compound & symmetry & case & method & calculated electronic band gap [eV] & experimental value \\
\hline
Sn$_3$ZnO$_4$ & No. 38 & 2D sheet, layer number N = 1 & HSE06+D3 & 3.46 & - \\
MnAg3S4 & I-42m & (100) surface, 11.2 Å film & HSE06 & 0.00 & - \\
TaMoSi2C4 & P3m1 & - & HSE06 & 0.00 & - \\
(11$\bar{2}$0)-oriented Zr$_2$B surface & No. 160 & 7.9-Å-thick slab & HSE06 & 0.00 & - \\
(10$\bar{1}$1)-oriented Au$_4$InGa$_2$ surface & No. 166 & 7.3-Å-thick slab & HSE06 & 0.00 & - \\
MgZnO2 & P4/nmm & - & HSE06 & 3.86 & MgZnO2 (alloy, P63mc): band gap 4.5 eV (film) \\
(010)-oriented MgAu$_3$Zn$_4$ surface & No. 12 & 3.6-Å-thick slab & HSE06 & 0.00 & - \\
LaPtPdIn & No. 187 & - & HSE06 & 0.00 & - \\